DFT results

formula, space group, case, method, remark, result, observed
RuAl2, I4/mmm, "(001) surface, 12.6 Å film", revTPSS, doubtful, electron work function 3.0 eV, -
LiRuO3, R-3c, "(11-20) surface, 10.1 Å film", r²SCAN, -, electron work function 5.7 eV, -
orthorhombic Pt6Cu5Al, Cmmm, "(010)-oriented surface, 11.7 Å thick", HSE06, doubtful: it includes the strain energy of another functional's geometry, specific surface energy 1.8 J/m^2, -
Ba2Rh, P-3m1, "neutral H interstitial, 36-atom cell", HSEsol, -, DOS within ~0.4 eV of E_F 0.527 states/eV per atom, -
monoclinic N2H3I3, P2_1/m, "neutral H vacancy (site 1 of 2), 32-atom supercell", rVV10, -, net spin magnetisation per cell 0.999 Bohr magnetons; largest local magnetic moment (spin contribution) 0.321 Bohr magnetons, -
Zr3S, I-4, "(110) surface, 15.2 Å film", r²SCAN+SOC, doubtful: it includes the strain energy of another functional's geometry, specific surface energy 1.6 J/m^2, -
Fe8Al2Si, C2/m, "(001) surface, 5.3 Å film", N12, -, electron work function 3.8 eV, -
Sc6BiSe3, P21/m, -, PBEsol, without LO-TO splitting, top zone-centre optical mode 299 cm⁻¹, -
In4Sn3O12, P1, "Hg substituting for In (site 3 of 4), 1 in 8", HSE06, -, calculated largest energy gap near the Fermi level 1.491 eV; calculated electronic gap between occupied and empty levels 1.491 eV; net spin magnetisation per cell 1 Bohr magnetons; largest local magnetic moment (spin contribution) 0.262 Bohr magnetons, "In4Sn3O12 (R-3): optical gap 3.5 eV (rough estimate from transmission spectrum, degenerate n-type sputtered film, optical transmission)"
Y2ScInN4, R3m, -, r²SCAN, -, lattice constant a 3.372 Å; unit-cell edge length c 32.51 Å, -
Tl3SeF, P21/m, "(010) surface, 8.4 Å film", r²SCAN, -, average distance from each atom to its closest neighbor 2.661 Å; film thickness t from the outermost nuclear positions 7.596 Å; min. internuclear distance 2.427 Å, -
L10 FePt, P4/mmm, -, WC, -, DOS within ~0.4 eV of E_F 0.785 states/eV per atom; spin polarization near the Fermi level -26.01 %; largest local magnetic moment (spin contribution) 2.844 Bohr magnetons, "ordered moment 2.8 μB (for Fe, by neutron diffraction, on a bulk sample)"